r2SCAN meta-GGA run on GeBrF in #33 finished: V/N = 24.9 A^3/atom
r²SCAN+U run on Cu₂CdO₄ in #88 finished: V/N = 10.7 A^3/atom
r2SCAN meta-GGA run on Nb₂N₃ in #62 finished: V/N = 10.0 A^3/atom
r2SCAN meta-GGA run on Bi₇Pt₁₀O₂₄ in #1 finished: V/N = 13.1 A^3/atom
r²SCAN+rVV10 run on CdZnBr4 in I41cd finished: V/N = 30.6 A^3/atom
r2SCAN meta-GGA run on MgZnAl₂Sb₂Te₂ in #4 finished: V/N = 30.3 A^3/atom
r²SCAN+U run on La₂Cu₂O₅ in #84 finished: V/N = 13.6 A^3/atom; vs experimental value: La2Cu2O5 (Pbam): volume 12.44 Å³/atom (10 K, diffraction)
r²SCAN+rVV10 run on InSb₄Te₇ in #164 finished: V/N = 32.2 A^3/atom